First-principles data

[WC] tetragonal SrZnPdGe2 (I-4m2): volume = 20 Å³/atom
[r2SCAN+rVV10] NiO2F2 (P-1), +2.4% uniaxial strain along [010] (remark: without LO-TO splitting): highest zone-center phonon = 1254 cm-1
[r2SCAN+D3(BJ)] Cu2SnCl6 (R3), +1.5% biaxial strain in the (0001) plane: lowest optical phonon at the zone centre (negative if imaginary) = 64.08 cm⁻¹
[HSE12] orthorhombic FeSbAs (Pmn21): volume = 17 Å³/atom
[MACE-MPA-0 (machine-learned potential)] tetragonal NaCuGaBO4 (I-4): formation energy = -1.8 eV/atom
[PBEsol] ZnCd2SSe2 (P3m1) (remark: without LO-TO splitting): highest zone-center phonon = 228 cm-1
[PBEsol] trigonal ScZrSnN (P-3m1), on the lattice of ScTiSnN: calculated band gap = 0.0 eV
[PBEsol] hexagonal Mg5ZnO6 (P-6m2): volume = 11 Å³/atom
[r2SCAN] orthorhombic ScPdAs (Pnma): density = 7.335 g/cm³, mean distance to the nearest neighbour = 2.598 Å, lattice constant a = 6.731 Å, lattice constant b = 3.937 Å, lattice constant c = 7.732 Å, mean distance from the Sc site to its 11 nearest neighbours = 2.954 Å
[AM05] tetragonal V3HfCN3 (I4mm), on the lattice of Ti3HfCN3: density of states within about 0.2 eV of the Fermi level = 0.852 states/eV per atom, spin polarisation near the Fermi level = 11.01 %, largest spin moment on one atom = 0.323 μB
[PBEsol on HSE06 bands + SOC] ScAl3N4 (P3m1), -1% biaxial strain in the (0001) plane: electron mobility at 300 K (mean over directions) = 40.58 cm²/(V s), electron mobility at 300 K (in the strained plane, on average) = 60.74 cm²/(V s), electron mobility at 300 K (normal to the strained plane) = 0.256 cm²/(V s), hole mobility at 300 K (mean over directions) = 54.77 cm²/(V s), hole mobility at 300 K (in the strained plane, on average) = 52.98 cm²/(V s), hole mobility at 300 K (normal to the strained plane) = 58.34 cm²/(V s)
[PBEsol] Mg2HgZn3Te6 (P3m1), on the lattice of Cd2HgZn3Te6: lowest optical phonon at the zone centre (negative if imaginary) = 19.12 cm⁻¹
[PET-OMat-S (machine-learned potential)] Sc3Co (P63/mmc) (remark: without LO-TO splitting): highest zone-center phonon = 256 cm-1
[TASK] Zn5Se4Te (Imm2): hole mass (harmonic mean over directions) = 0.436 m_e
[HSE06] LuTaO4 (Cmc21): formation energy = -3.3 eV/atom
[HSE06] orthorhombic ZnAgIn2Al6 (Amm2): calculated band gap = 0.0 eV
[PET-OMat-S (machine-learned potential)] tetragonal AgIrCu (P4/nmm): formation energy = 0.3 eV/atom
[PBEsol] La4ZrPb3O4 (I4mm) (remark: without LO-TO splitting): highest zone-center phonon = 503 cm-1
[r2SCAN] cubic platinum (Fm-3m), +0.5% biaxial strain in the (110) plane: density of states within about 0.2 eV of the Fermi level = 1.749 states/eV per atom, mean Fermi velocity = 4.364 10⁵ m/s, Drude plasma energy (mean over directions) = 8.808 eV, resistivity times mean free path, ρλ (mean over directions) = 3.617 10⁻¹⁶ Ω m², energy relative to the unstrained cell = 0.654 meV/atom, mean in-plane stress, positive in tension = 1.409 GPa [measured: unstrained Pt (Fm-3m): plasma energy 5.15 eV (Drude fit by eye to infrared optical constants)]
[HISS] Sr8RuIr3 (Pm-3m), +2% uniaxial strain along [111]: density of states within about 0.4 eV of the Fermi level = 0.592 states/eV per atom, energy relative to the unstrained cell = 0.600 meV/atom, uniaxial stress, positive in tension = 0.318 GPa
[WC] Ti3GaC2 MAX phase: density of states within about 0.4 eV of the Fermi level = 0.299 states/eV per atom
[HSE06] Na3LuCl6 (R3): volume = 26 Å³/atom
[HSE06] rhombohedral RbLi2SbBr6 (R-3), -1.6% biaxial strain in the (0001) plane: calculated band gap = 3.7 eV
[r2SCAN+D3(BJ)] Ga2SeS (R3m), +1% uniaxial strain along [1-100]: lowest optical phonon at the zone centre (negative if imaginary) = 20.02 cm⁻¹
[MACE-MPA-0+D3(BJ) (machine-learned potential)] trigonal AlAsSiS (P3m1): formation energy = -0.5 eV/atom
[CHGNet 0.3.0 (machine-learned potential)] rhombohedral AlBAs2 (R3m), at 5 GPa: volume = 17 Å³/atom
[r2SCAN] rhombohedral Sc2GaAl2N5 (R-3m): volume = 10 Å³/atom
[WC] trigonal KNaPH (P3m1): volume = 22 Å³/atom
[PBEsol] monoclinic TlCu3O2 (P2), at 10 GPa: volume = 13 Å³/atom
[HSE06] monoclinic RbKAgAs (P21/m): calculated band gap = 1.7 eV
[r2SCAN] hexagonal tantalum(III) nitride (P-62m), -1.6% biaxial strain in the (0001) plane: strain normal to the (0001) plane = 0.797 %
[HSEsol] rhombohedral YCuO3 (R-3c): volume = 10 Å³/atom